Simulation summary

Crystal; Symmetry; System; Functional; Result; experiment
Ni2 O6 Sb1 Sc1; #146; -; DFT (r2SCAN); net magnetization 0.00 μB/atom; -
Ba2AgBS4; Amm2; -; r²SCAN+rVV10; "calculated density 4.36 g/cm³; energy relative to the most stable decomposition products 46 meV atom⁻¹; cohesion energy 4.73 eV per atom"; -
γ-Sr2GeSe4; -; -; r²SCAN+rVV10; "shear elastic modulus 18 GPa; Young's modulus 45 GPa"; -
osmium tetraphosphide (OsP4); #2; NSP calculation; DFT (r2SCAN); calculated smallest direct band-gap energy Eg,dir 0.98 eV; OsP4 (h, triclinic, P-1): band gap = 0.6 eV (powder, 450 to 500 K, thermal gap, twice the resistivity activation energy, resistivity vs temperature)
Ba1 N3 U1; #221; -; DFT-PBE; "calculated density 8.48 g/cm³; energy relative to the most stable decomposition products -8 meV atom⁻¹; cohesion energy 5.80 eV per atom; total density of states (TDOS) at EF 0.63 per eV per atom"; -
Ba1 O3 S2; #11; -; r²SCAN+rVV10; net magnetization 0.00 μB/atom; -
Br1 Ge1 H3; #36; -; rev-vdW-DF2; calculated density 2.96 g/cm³; -
monostrontium ruthenate (SrRuO3); #139; -; DFT (r2SCAN); atomic volume 12.2 Å^3/atom; SrRuO3 (Pnma): volume = 12.08 Å³/atom (diffraction)